Simulation summary

Ba2 O9 Sr1 Ti3 (Pm, #6), (001)-plane biaxial strain: -2.4% by WC => theoretical energy gap 1.80 eV
C2 Ge3 Si3 Sn2 (R3m, #160) by PBEsol => theoretical energy gap 0.00 eV
ilmenite-type ZnTiO3 (R-3, #148), +2.4% biaxial strain in (11-20), no Poisson relaxation by rigid-ion Morse (force field) => strain energy per atom 12.74 meV/atom, mean biaxial stress (tension positive) 7.557 GPa
Cd1 S3 Zn2 (I-4m2, #119), (001)-plane biaxial strain: -1% by Stillinger-Weber (force field) => atomic volume 21.1 Å³ per atom
As1 Br1 In1 Tl1 (Fmmm, #69) by PET-MAD-S 1.6 (machine-learned potential) => atomic volume 29.7 Å³ per atom
O5 Ta1 V1 (P2_1/m, #11) by PBEsol => hole effective mass (harmonic mean over directions) 2.521 m_0
Al2 Hf1 O6 Sr1 (P4/mmm, #123) by PBEsol => ρ 6.967 g/cm3, average nearest-neighbor distance 1.972 Å, a-axis lattice constant 3.671 Å, unit-cell edge length c 7.358 Å, average distance from the Hf site to its 12 nearest neighbors 2.484 Å
Al1 Hf1 (P-6m2, #187), -1% uniaxial strain parallel to [1-100] by PBEsol => atomic volume 19.1 Å³ per atom
Bi1 Ni1 O2 S1 (P4mm, #99) by r²SCAN+rVV10 (remark: doubtful: it includes the strain energy of another functional's geometry) => formation energy from the elements -0.88 eV/atom
sinoite (Si2N2O) by PBE => a-axis lattice constant 8.998 Å, b 5.560 Å, unit-cell edge length c 4.909 Å, ρ 2.709 g/cm3, average nearest-neighbor distance 1.685 Å [observed: a = 8.891, b = 5.478, c = 4.83 Å (diffraction, on the paper's own axes), density = 2.84 g/cm³ (sinoite)]
N2 Nb1 Ta1 (P-6m2, #187), P-6m2-ordered, unlike-pair fraction 25% by r2SCAN (remark: doubtful: it includes the strain energy of another functional's geometry) => formation energy from the elements -1.22 eV/atom
ilmenite-type LiNbO3, (0001)-plane biaxial strain: -2.4% by PET-OMat-S (machine-learned potential) => atomic volume 11.2 Å³ per atom [observed: unstrained LiNbO3 (R-3): volume = 11.26 Å³/atom (diffraction)]
O5 Ta2 (C2/m, #12), (001)-plane biaxial strain: -1% by LDA => strain energy per atom 3.892 meV/atom, mean biaxial stress (tension positive) -4.370 GPa
B7 Ga1 N8 (Imm2, #44), at 0.5 GPa by r²SCAN+D3(BJ) => hole effective mass (harmonic mean over directions) 0.786 m_0
S2 Ta1, 2D form by PBEsol => work function Φ 5.09 eV
CdCl2-type CoCl2 (R-3m), -0.75% biaxial strain in the (0001) plane by rev-vdW-DF2 => largest local magnetic moment (spin contribution) 2.477 Bohr magnetons, strain energy per atom 0.853 meV/atom, mean biaxial stress (tension positive) -0.697 GPa [observed: unstrained CoCl2 (rhombohedral, R-3m): ordered moment = 3.1 μB (for Co, neutron diffraction)]